Simulation summary

With r²SCAN+rVV10, we obtain for CuKBr<sub>4</sub> (P2<sub>1</sub>/c) a theoretical bandgap of 0.68 eV.
Calculations on VLiO<sub>3</sub> (C2/c) with r²SCAN+rVV10 yield a theoretical bandgap of 2.75 eV. As measured, it has a band gap of 3.1 eV (powder, 295 K, diffuse reflectance).
Calculations on TaInPb<sub>2</sub>O<sub>6</sub> (Fm-3m) with HSE yield a theoretical bandgap of 3.74 eV.
With HSE, we obtain for Pb<sub>2</sub>OF<sub>2</sub> (P4<sub>2</sub>/nmc) a theoretical bandgap of 3.75 eV.
Calculations on α-Gd<sub>2</sub>S<sub>3</sub> with r²SCAN+rVV10 yield a theoretical bandgap of 1.00 eV. In experiments on Gd2S3 (phase not stated), the band gap is 2.55 eV.
Calculations on Ti<sub>4</sub>H<sub>3</sub> (Pm-3m) with GGA-PBE yield a theoretical bandgap of 0.00 eV.
Calculations on NbLuBa<sub>2</sub>O<sub>6</sub> (Fm-3m) with an optimally tuned hybrid with spin-orbit coupling yield a theoretical bandgap of 5.12 eV.
Calculations on YCuTe2 (P3m1) with HSE yield a theoretical bandgap of 1.13 eV. Experiment gives YCuTe2 (low-temperature trigonal, P-3m1) a band gap of 0.6 eV (ceramic).
Calculations on CdBe<sub>4</sub>MgAs<sub>4</sub> (R3m) with HSE yield a theoretical bandgap of 0.33 eV.
Calculations on CrLi<sub>2</sub>O<sub>3</sub> (R3m) with r²SCAN+U yield a theoretical bandgap of 2.73 eV.
With HSE, we obtain for V2O5 (Fdd2) a theoretical bandgap of 4.34 eV. As measured, V2O5 (Pmmn) has a band gap of 2.35 eV.
With r²SCAN, we obtain for Th<sub>2</sub>CN<sub>4</sub> (P-3m1) a theoretical bandgap of 2.45 eV.